RbNaCdSe2 in Cccm by SevenNet-0 (machine-learned potential) => Debye temperature from elastic wave velocities 119.9 K
CuGe2As3(0 1 0) slab in Imm2, d_slab = 5.9 Å by GGA-PBEsol => surface energy σ 0.65 J/m²
CoPt4 in C2/m, Ag substituting for Pt, 1 in 24 by MACE-MPA-0 (machine-learned potential) => energy of substitution 0.51 eV
TaCoCuAl(1 1 0) slab in F-43m, d_slab = 6.3 Å by GGA-PBEsol => surface energy σ 2.30 J/m²
ordered Hf0.5Zr0.5Cr2 in F-43m, substitutional Ti impurity at the Hf site (Ti_Hf), 1/4 substitution by HSE => density of states within about 0.4 eV of the Fermi energy 0.495 states/eV per atom
chalcopyrite CuInTe2 by HSE => theoretical widest gap in the density of states around EF 1.066 eV, theoretical energy gap between occupied and unoccupied states 1.066 eV; vs experiment: band gap = 0.95 eV (chalcopyrite, 298 K)
TiGa2F8 in C2/m, (010) surface, 6.9 Å film by r²SCAN => electron affinity χ 4.48 eV
NaScGe2O6 pyroxene(0 0 1) slab, d_slab = 8.0 Å by HSE => theoretical bandgap energy 3.46 eV
Mg2Ir2Ga in P4/mbm, neutral Ga-on-Mg antisite (Ga_Mg), pure-element reservoirs, 40-atom supercell by r²SCAN => formation energy 0.54 eV
ordered Cu2CdSiTe3.5Se0.5 in P1 by PET-MAD-S 1.6 (machine-learned potential) => cell volume per atom 27.6 A^3/atom
TiRuRhZn in P4mm, neutral Zn-on-Ru antisite, 32-atom cell, from the pure elements by r2SCAN+D3(BJ) => formation energy 0.08 eV
Y3Pd2 in P4/mbm by r²SCAN => formation energy per atom -0.75 eV atom⁻¹
Fe2C, (010)-cut slab, ~10 Å thick, outermost Fe replaced by Ni by HSE => net spin moment 1.32 μB per atom
La3IrPt(0 0 1) slab in C2/m, d_slab = 9.4 Å by r²SCAN => mean nearest-neighbour (NN) spacing 2.849 angstrom, slab thickness between the outermost nuclei 6.838 angstrom, min. internuclear distance 2.741 angstrom
Y2Pt6Al in C2/m by EV93 => density of states within about 0.2 eV of the Fermi energy 0.434 states/eV per atom
Ta2PdS6 in C2/m by rev-vdW-DF2 => density of states within about 0.4 eV of the Fermi energy 0.136 states/eV per atom
NiSeS(0 0 1) slab in P213, d_slab = 14.2 Å by LDA => density of states within about 0.2 eV of the Fermi energy 0.720 states/eV per atom
ZrIrSn in P-62c by r²SCAN => a-axis length 7.344 angstrom, cell parameter along the c axis 7.403 angstrom; vs experiment: a = 7.321, c = 7.322 Å (single crystal, single-crystal X-ray diffraction)
MgTi3N in R-3m, substitutional Zr impurity at the Ti site (Zr_Ti), 1/21 substitution by r²SCAN => energy of substitution 0.16 eV
ScNiNO in Pmmm, neutral O interstitial (O_i), 32-atom simulation cell by r²SCAN => maximum atomic displacement in the host lattice 0.629 angstrom
Ni6Ga8Al in R-3, substitutional Zn impurity at the Ga site (Zn_Ga) (6-fold site), 1/16 substitution by r2SCAN+rVV10 => density of states within about 0.4 eV of the Fermi energy 0.275 states/eV per atom
Y8Ag2Ga in C2/m, (110) surface, 9.8 Å film by r²SCAN => electron work function 2.94 eV
MgPbSe2(11-20) slab in R3m, d_slab = 6.0 Å by sX-LDA => VBM depth below vacuum 5.50 eV
LaNiSb(11-20) slab in P63/mmc, d_slab = 10.9 Å by r²SCAN => electron work function 3.63 eV